Simulation summary

When AgScSrTe3 in P2_1/m is calculated with PET-OMat-S (machine-learned potential), the volume is 30.2 Å³ per atom.

We ran r2SCAN+rVV10 on Ga3Ir2NiTi3 in P-62m and found that its volume is 14.4 Å³ per atom.

When Mo3Ti4 in C2/m is calculated with r2SCAN meta-GGA, the volume is 16.1 Å³ per atom.

We ran GGA-PBEsol on Au3In2Pd in C2/m and found that its volume is 18.2 Å³ per atom.

We ran r2SCAN meta-GGA on CrOs2S8W5 in P1 and found that its volume is 15.8 Å³ per atom.

We ran GGA-PBEsol on HfN6Ti4Zr in Cm and found that its volume is 10.2 Å³ per atom.

When La2NiPtZn4 in Amm2 is calculated with HSE06 hybrid DFT, the volume is 19.7 Å³ per atom.

We ran PET-OMAD-S (machine-learned potential) on AgGaS2 in Pna2_1 and found that its volume is 21.0 Å³ per atom. Experimentally, AgGaS2 (I-42d) has a volume of 21.15 Å³/atom (diffraction).

When ordered Zn0.25Hg0.75S0.25Se0.25Te0.5 in Fmm2 is calculated with Stillinger-Weber (force field), the volume is 28.5 Å³ per atom.

We ran PET-MAD-S 1.6 (machine-learned potential) on La4BBrCl4 in C2/m and found that its volume is 30.9 Å³ per atom.

We ran r2SCAN meta-GGA on MoV4 in R-3m and found that its volume is 13.7 Å³ per atom.

When MoSe8Ti2Zr in C2/m is calculated with r2SCAN+rVV10, the volume is 22.8 Å³ per atom.

When ordered Cd0.5Zn0.5S in Pna2_1 is calculated with HSE06 hybrid DFT, the volume is 22.6 Å³ per atom.

When CoNi2Pd3Ti6 in Cmmm is calculated with HSE12, the volume is 14.1 Å³ per atom.

We ran MEAM (force field) on B2 NiMn in Pm-3m and found that its volume is 11.7 Å³ per atom. Experimentally, it has a volume of 13.23 Å³/atom (diffraction).

When BaScSn in P4/nmm is calculated with GGA-PBEsol, the volume is 32.7 Å³ per atom.